First-principles data

Within r2SCAN+D3(BJ), O6Sc2SiZn (R3, rhombohedral) is found to have a volume of 10.1 Å³/atom.
CdPb4S3Se2 (I4mm, tetragonal) was studied in r2SCAN, where its mean electron mass equals 0.21 m_e.
Within mBEEF, Cs2PdSe2 (Immm) (remark: doubtful) is found to have a hole mass (harmonic mean over directions) of 1.554 m_e.
AlIn3Mg2O8 (R-3m, rhombohedral) was studied in PBEsol, where its calculated band gap equals 2.13 eV.
Within PET-MAD-S 1.6 (machine-learned potential), AlNbW10 (P-1, triclinic) is found to have an energy of formation of -0.02 eV/atom.
Within PBEsol, ILiMn2O6 (R3, rhombohedral) is found to have an elastic constant C44 of 17.56 GPa, a largest spin moment on one atom of 3.691 μB, a Poisson's ratio (Hill average) of 0.358, a longitudinal speed of sound in a polycrystal of 4.878 km/s, a transverse speed of sound in a polycrystal of 2.294 km/s and an elastic Debye temperature of 345.6 K.
Within HSE06, NiV (P21/m, monoclinic) ([010] axis strained by +1.6%, remaining dimensions unchanged) is found to have a lowest optical phonon at the zone centre (negative if imaginary) of 114.0 cm⁻¹.
Within vdW-DF-cx, RuZr2 (I4/mmm, tetragonal) is found to have a density of states within about 0.2 eV of the Fermi level of 0.933 states/eV per atom, a mean Fermi velocity of 3.463 10⁵ m/s, a Drude plasma energy (mean over directions) of 4.658 eV, a Drude plasma energy (in the basal plane) of 5.233 eV, a Drude plasma energy (along c) of 3.213 eV and a resistivity times mean free path, ρλ (mean over directions) of 9.636 10⁻¹⁶ Ω m².
Within HSE06, MgSe2Te3Zn4 (I-4m2, tetragonal) (ε_[001] = +2.4%, uniaxial) is found to have a lattice constant a of 4.234 Å, a lattice constant c of 30.65 Å, a density of 4.996 g/cm³, a mean distance to the nearest neighbour of 2.595 Å, a shortest distance from Mg to its first shell of neighbours of 2.595 Å and a longest distance from Mg to its first shell of neighbours of 2.595 Å.
BaAgAuSiSe4 (C2) was studied in PET-OMat-S (machine-learned potential), where its transverse speed of sound in a polycrystal equals 1.313 km/s and its elastic Debye temperature equals 144.6 K.
ordered Cd0.5Hg0.5O (P63/mmc, hexagonal) was studied in PBEsol, where its energy of formation equals -0.74 eV/atom.
Within HSEsol, Be2CdZn2Te5 (I-4m2) is found to have a bulk modulus of 55 GPa.
rocksaline MgMoN2 (+2.4% biaxial strain parallel to (11-20), zero out-of-plane strain) was studied in HSE06, where its calculated smallest direct gap equals 2.312 eV.
Within r2SCAN, Mg2ZnPb3Se3Te3 (Cm) (on the lattice of Mg2ZnCd3Se3Te3) (remark: without LO-TO splitting) is found to have a top optical phonon of 180 cm-1.
Within LDA, Ag2Br6PbSn (Cm, monoclinic) is found to have a volume of 33.3 Å³/atom.
TaVCu6Zn4 (I4/mmm) was studied in r2SCAN (remark: without LO-TO splitting), where its top optical phonon equals 280 cm-1.
Within PBEsol, Cl3CsIn (Fm-3m, cubic) is found to have a lattice constant a of 10.88 Å, a density of 3.647 g/cm³ and a mean distance to the nearest neighbour of 2.834 Å.
SrTi2N3 (Immm) was studied in PBEsol, where its longitudinal speed of sound in a polycrystal equals 7.943 km/s, its transverse speed of sound in a polycrystal equals 4.575 km/s and its elastic Debye temperature equals 656.2 K.
AsBr2Cd4Sb (I-4, tetragonal) was studied in PBEsol, where its energy of formation equals -0.33 eV/atom.
Within HISS, NNi3Sn (Pm-3m, cubic) ((111) in-plane biaxial strain of +3%) is found to have a lowest optical phonon at the zone centre (negative if imaginary) of 55.28 cm⁻¹.
LiNb3O8 (C2/c) was studied in HSE06, where its energy of formation equals -2.71 eV/atom.
Zn9Li (P4/mmm) was studied in SOGGA, where its volume equals 14.0 Å³/atom.
Within EV93, M'-YTaO4 (P2/c) (-1.5% biaxial strain in the (010) plane, other dimensions held) is found to have a calculated band gap of 4.34 eV. As measured, YTaO4 (P2/c) has an optical gap of 5.1 eV (at an unstated temperature, from absorption and luminescence, on a powder).
Cd3HgSTe3 (P3m1, trigonal) was studied in PET-MAD-S 1.6 (machine-learned potential) (remark: without LO-TO splitting), where its top optical phonon equals 261 cm-1.
Within rVV10, O5Pt3S (R3, rhombohedral) is found to have a hole mass (harmonic mean over directions) of 1.780 m_e, a shear modulus (Hill average) of 45.24 GPa, a Young's modulus (Hill average) of 112.9 GPa, a highest zone-centre vibration of the computed cell of 542.9 cm⁻¹, an energy of mixing from PtO2 and PtS2 in the P-3m1 structure of 28.95 meV/atom and a Poisson's ratio (Hill average) of 0.247.
ZnLaCoAl2 (P4/mmm) was studied in PBEsol, where its density of states within about 0.2 eV of the Fermi level equals 0.323 states/eV per atom, its shear modulus (Hill average) equals 57.57 GPa, its Young's modulus (Hill average) equals 143.0 GPa, its elastic constant C11 equals 230.8 GPa, its elastic constant C12 equals 24.65 GPa and its elastic constant C13 equals 22.72 GPa.
ordered TaIn0.5Al0.5 (I-4m2, tetragonal) was studied in mBEEF, where its density of states within about 0.2 eV of the Fermi level equals 0.584 states/eV per atom and its mean Fermi velocity equals 4.310 10⁵ m/s.
Within LDA, AlGa3NP3 (Pmm2, orthorhombic) (remark: doubtful: it includes the strain energy of another functional's geometry) is found to have an energy of formation of -0.50 eV/atom.
Within PBEsol, Al4Sc3Si4Y (Cm, monoclinic) is found to have a bulk modulus of 100 GPa.
Within PBEsol, AgCu (I41/amd, tetragonal) is found to have a bulk modulus of 139 GPa.
AgGaSc (P-6m2, hexagonal) was studied in HSE06, where its elastic Debye temperature equals 351.5 K.
Within PBEsol, AsMg2PRb2 (P4mm, tetragonal) is found to have a lowest optical phonon at the zone centre (negative if imaginary) of 71.35 cm⁻¹, a mean electronic relative permittivity of 6.634 and a long-wavelength refractive index (mean over directions) of 2.576.